Simulation summary

1. AuCrS2 (space group R-3m): DFT (PBE) largest spin moment on one atom 2.871 μB
2. WTiO4 (space group Imm2), (100) face, 4.0 Å thick film: DFT (PBEsol) surface energy 0.6 J/m2
3. zinc blende MgO, (110) face, 9.6 Å thick film: DFT (LDA) calculated band gap 2.9 eV; vs experiment: bulk MgO (Fm-3m): band gap = 8.0 eV (probably optical gap)
4. Ta2NbSi6 (space group C222): DFT (PBE) lattice constant a 4.807 Å, lattice constant b 8.329 Å, lattice constant c 6.599 Å, density 7.834 g/cm³, mean distance to the nearest neighbour 2.583 Å, shortest distance between two atoms 2.566 Å
5. ordered Mg0.5Cd0.5Cl2 (space group P2/c): PBE+D3(BJ) mean electron mass 0.47 m_e
6. CaAgP (space group P-62m): DFT (LDA) calculated band gap 0.0 eV
7. cubic perovskite CsMgF3: DFT (PBEsol) static permittivity 7
8. HfMoP (space group P-62m), (10-10) face, 18.0 Å thick film: DFT (PBE) mean distance to the nearest neighbour 2.564 Å, distance between the film's outermost nuclei 16.46 Å, shortest distance between two atoms 2.420 Å
9. InGaNAs (space group R3m): PET-MAD-S 1.6 (machine-learned potential) lowest optical phonon at the zone centre (negative if imaginary) 63.99 cm⁻¹
10. BaSrHfZrO6 (space group P4/nmm): DFT (PBEsol) volume 14 Å³/atom
11. Sn2Pt2S3Se5 (space group Pm), isolated sheet, number of layers: 1: rev-vdW-DF2 (remark: doubtful) ionization energy 6.0 eV
12. SbVSe4 (space group Imma), (110) face, 5.2 Å thick film: DFT (PBEsol) (remark: doubtful) density of states within about 0.2 eV of the Fermi level 0.450 states/eV per atom
13. L12 Cu3Pt, (111) face, 8.5 Å thick film: DFT (PBEsol) (remark: doubtful: the k-mesh, or the interpolation on it, may be too coarse) work function 5.1 eV
14. SnPt2Te6 (space group P-3m1), Sn(Pt)×, 36-site supercell, all Δμ = 0 relative to the elemental phases: DFT (PBE) defect formation energy 1.0 eV
15. ordered In0.25Ga0.75As (space group R3m), Fe(Ga) (site 2 of 3), 1/12 substitution: DFT (PBE) lattice constant a 4.130 Å, mean distance from the doped site to its 4 nearest neighbours 2.426 Å, change in volume per atom -0.700 %
16. α-ZnCl2, (110) face, 7.8 Å thick film: DFT (PBEsol) ionization energy 7.6 eV
17. Pd2Pt4Ge3 (space group Amm2), (010) face, 11.6 Å thick film: AM05 work function 4.8 eV
18. Ta2CuAl (space group Pmmm), (110) surface, 6.9 Å film: PET-OMAD-S (machine-learned potential) surface energy 2.1 J/m2
19. CsKO (space group F-43m), (110) surface, 7.0 Å film: DFT (LDA) mean distance to the nearest neighbour 2.678 Å, distance between the film's outermost nuclei 4.970 Å, shortest distance between two atoms 2.555 Å
20. TiAl, slab model of the (110) surface, slab thickness ca. 8 Å, Miller indices {100} referred to the underlying cubic lattice: DFT (PBE) work function 4.0 eV
21. ordered WS0.75Se1.25 (space group Pm), S(W)× (site 2 of 4), periodic cell with 24 atoms: PBE+D3(BJ) mean outward shift of the defect site's first shell of neighbours 0.027 Å, largest shift of a host atom 0.076 Å
22. GeSb2Se2Te2 (space group R3m), sheet, 2 layers: DFT (r2SCAN) (remark: doubtful) ionization energy 4.7 eV
23. FeTi (space group Pm-3m): DFT (r2SCAN) density of states within about 0.4 eV of the Fermi level 0.260 states/eV per atom, shear modulus (Hill average) 113.5 GPa, Young's modulus (Hill average) 287.5 GPa, elastic constant C11 420.6 GPa, elastic constant C12 97.25 GPa, elastic constant C44 89.29 GPa; vs experiment: C11 = 310 GPa (B2 (CsCl type), ultrasonic resonance and velocity), C12 = 86 GPa (B2 (CsCl type), ultrasonic resonance and velocity), C44 = 74.9 GPa (B2 (CsCl type), ultrasonic resonance and velocity)
24. WMoSe2Te2 (space group P-6m2), I(Se), 1/8 substitution: vdW-DF-cx (remark: doubtful: it includes the strain energy of another functional's geometry) substitution energy 1.3 eV